First-principles data

## monoclinic vanadium iron phosphide (VFeP) (space group P21/m, no. 11)
r2SCAN results
atomic volume: 11.5 Å^3/atom

## ZrPd2Zn2 (space group C2/m)
r2SCAN results
atomic volume: 15.7 Å^3/atom

## rhombohedral CaAl2Sb2O7 (space group R32, no. 155)
r2SCAN results
atomic volume: 15.2 Å^3/atom

## cubic Co-Ni-Cu-Ga compound CoNiCuGa (space group F-43m, no. 216)
r2SCAN results
atomic volume: 11.6 Å^3/atom

## cubic π-tin(II) sulfide
r2SCAN+rVV10 results
atomic volume: 25.1 Å^3/atom
measured: SnS (Pnma): volume 24.54 Å³/atom (diffraction)

## triclinic cesium calcium plutonium oxide (Cs2CaPu3O12) (space group P-1, no. 2)
r2SCAN+U results
atomic volume: 18.8 Å^3/atom

## monoclinic CuFeCm2O6 (space group P21/c, no. 14)
r2SCAN+U results
atomic volume: 11.6 Å^3/atom

## PtZnGa (space group P42/mmc)
r2SCAN results
atomic volume: 17.2 Å^3/atom

## tetragonal Ti-Nb-Ir compound TiNb4Ir5 (space group P4/mmm, no. 123)
r2SCAN results
atomic volume: 15.7 Å^3/atom

## NaCe5Te8 (space group I-4)
r2SCAN+rVV10 results
atomic volume: 31.5 Å^3/atom

## monoclinic magnesium iridium hydride (Mg3IrH5) (space group C2, no. 5)
r2SCAN results
atomic volume: 10.9 Å^3/atom

## monoclinic lithium manganese sulfide (LiMn2S4) (space group P2/m, no. 10)
r2SCAN results
atomic volume: 18.0 Å^3/atom

## Sr5AlI5 (space group C2/m)
r2SCAN+rVV10 results
atomic volume: 42.6 Å^3/atom

## tetragonal strontium manganese rhodium arsenide (SrMnRhAs2) (space group I-4m2, no. 119)
r2SCAN results
atomic volume: 20.2 Å^3/atom

## Zr2CN (space group C2/c)
r2SCAN results
atomic volume: 12.6 Å^3/atom

## orthorhombic Ca-La-Au compound Ca2LaAu (space group Pnma, no. 62)
r2SCAN results
atomic volume: 33.3 Å^3/atom